Simulation summary

Compound & Space group & System & Functional & Remark & Result & measured \\
\hline
AgAuSc & - & (100)-cut slab, about 9 Å thick & mTASK & - & WF 3.1 eV & - \\
V2Nb & P63/mmc & (10-10) surface, 8.7 Å film & DFT (r2SCAN) & - & WF 4.0 eV & - \\
KCsSeF6 & P312 & neutral Se self-interstitial (Se_i), 27-atom cell, from the pure elements & DFT (r2SCAN) & - & E_form 2.6 eV & - \\
CrTi2ZrN4 & R3m & - & DFT (r2SCAN) & - & density of states N(E) averaged over approximately EF ± 0.4 eV 0.325 states/eV per atom; spin polarization ratio near the Fermi energy -10.45 %; maximum local spin moment 2.394 μ_B & - \\
VCaB4 & P6/mmm & (11-20) surface, 9.1 Å film & DFT-PBEsol & - & WF 3.5 eV & - \\
ZrScS & P4/nmm & (100) surface, 9.0 Å film & hybrid DFT (HSE06) & - & density of states N(E) averaged over approximately EF ± 0.2 eV 0.650 states/eV per atom & - \\
Ga4In3AsSb6 & Cm & - & SCAN+rVV10 & - & calculated energy gap between occupied and unoccupied states 0.000 eV & - \\
Sn4NiPd & P4/mmm & (101) surface, 3.7 Å film & DFT (r2SCAN) & doubtful & density of states N(E) averaged over approximately EF ± 0.2 eV 0.634 states/eV per atom & - \\
MoSi2-type PdTi2 & I4/mmm & - & DFT (LDA) & - & density of states N(E) averaged over approximately EF ± 0.4 eV 0.814 states/eV per atom & - \\
YVO3 & Pnma & - & hybrid DFT (HSE06) & - & maximum local spin moment 1.629 μ_B & ordered moment = 1.72 μB (low-temperature perovskite phase (below 75 K), single crystal, for V, neutron diffraction magnetic refinement) \\
GaTi2N & - & (11-20)-cut slab, about 9 Å thick (on the ordered crystal's own axes), with Hf for the outermost Ti & DFT (r2SCAN) & - & density of states N(E) averaged over approximately EF ± 0.2 eV 0.487 states/eV per atom; spin polarization ratio near the Fermi energy 1.92 %; maximum local spin moment 0.078 μ_B & - \\
NbSn2S6 & R-3 & sheet, 1 layer & DFT (r2SCAN) & doubtful: the cells may differ in a second way, such as a distortion that only some of them made, so their differences needn't come from the stated change & WF 6.1 eV & - \\
InMn4Hf & F-43m & neutral In monovacancy (V_In), 24-atom cell, from the pure elements & DFT (r2SCAN) & doubtful & E_form 3.3 eV & - \\
ordered Mg0.5Zn0.5O & P2/m & neutral interstitial F (F_i), 32-atom cell, from the pure elements & BLYP & doubtful: it includes the strain energy of another functional's geometry & E_form 3.1 eV & - \\
ZnCd2MgSe4 & P-42m & neutral Zn monovacancy (V_Zn), 32-atom cell, from the pure elements & DFT (r2SCAN) & - & E_form 4.1 eV & - \\
Y3AsSb2 & Fmmm & - & DFT (r2SCAN) & - & density of states N(E) averaged over approximately EF ± 0.4 eV 0.101 states/eV per atom; modulus of rigidity (Hill average) 44.48 GPa; Hill Young's modulus EH 109.7 GPa; ν_VRH 0.233; longitudinal wave velocity of the polycrystalline aggregate 4.713 km s⁻¹; S-wave velocity of the polycrystalline material 2.782 km s⁻¹ & - \\
CuAl2-type iron distannide & - & - & DFT-PBEsol & not the ground state & lattice constant a 6.436 angstrom; c-axis length 5.250 angstrom & a = 6.539, c = 5.325 Å (C16) \\
YHBrI & - & neutral H monovacancy (V_H) in a sheet, 36-atom cell & vdW-DF2 & doubtful & electron affinity 3.7 eV & - \\
NiTl2OsO6 & Fm-3m & neutral Ni vacancy, 40-atom cell, from the pure elements & SOGGA & not the ground state; doubtful: it includes the strain energy of another functional's geometry & E_form 0.7 eV & - \\
Al3Ir2La2 & C2/m & - & hybrid DFT (HSE06) & - & bulk modulus K 105 GPa & - \\
CrCaF5 & C2/c & - & PBEsol+DMFT & - & maximum dynamically screened moment of a d shell in the paramagnetic state 2.933 μ_B; maximum short-time (τ = 0) d-shell moment 3.014 μ_B & - \\
Sn3AuSb & P21/c & (010) surface, 8.9 Å film & DFT-PBEsol & - & density of states N(E) averaged over approximately EF ± 0.2 eV 0.388 states/eV per atom & - \\
In5AgS4Se4 & P-42m & N substituting for Se (N_Se), 1 in 8 & DFT (r2SCAN) & - & substitutional energy 3.1 eV & - \\
hexagonal vanadium diboride & - & S substituting for B (S_B), 1 in 16 & hybrid DFT (HSE06) & - & substitutional energy 6.4 eV & - \\
Cu4AgF8 & C2/m & neutral Ag-on-Cu antisite defect (Ag_Cu) (site 1 of 2), 26-atom cell & DFT-PBEsol & doubtful: the average over energy may be far from the value at the Fermi level itself, and can even change the other way & density of states N(E) averaged over approximately EF ± 0.4 eV 0.402 states/eV per atom; spin polarization ratio near the Fermi energy -83.93 % & - \\
ScPt & - & (110) film, about 14 Å thick, with Ni for the outermost Pt & DFT (r2SCAN) & - & density of states N(E) averaged over approximately EF ± 0.2 eV 0.596 states/eV per atom & - \\
InZn3ScO6 & R3m & Cd substituting for In (Cd_In), 1 in 4 & DFT-PBEsol & doubtful: the moment doesn't fit the electron count, so bands are partly filled on this k-mesh & calculated widest gap in the density of states around EF 1.273 eV; calculated energy gap between occupied and unoccupied states 0.000 eV & - \\
NaIBr2 & P63/mmc & (11-20) surface, 11.5 Å film & hybrid DFT (HSE06) & - & calculated minimum direct band gap 2.504 eV & - \\
full-Heusler Co2MnGe & - & Mg substituting for Mn (Mg_Mn), 1 in 8 & DFT-PBEsol & - & density of states N(E) averaged over approximately EF ± 0.4 eV 0.419 states/eV per atom; spin polarization ratio near the Fermi energy 62.91 %; net spin magnetic moment per cell 35.01 μ_B; maximum local spin moment 2.987 μ_B & - \\
FrRhF6 & R-3 & (11-20) surface, 8.0 Å film & DFT (r2SCAN) & - & maximum local spin moment 1.119 μ_B & - \\
CoIr2Ru & Cm & - & DFT-PBEsol & - & shortest interatomic distance d_min 2.591 angstrom & - \\
W2CoPt & I4/mmm & - & DFT-PBEsol & - & density of states N(E) averaged over approximately EF ± 0.2 eV 0.774 states/eV per atom; ⟨vF⟩ 4.369 10⁵ m/s; modulus of rigidity (Hill average) 139.7 GPa; Hill Young's modulus EH 365.0 GPa; elastic stiffness c11 401.9 GPa; elastic stiffness c12 309.1 GPa & - \\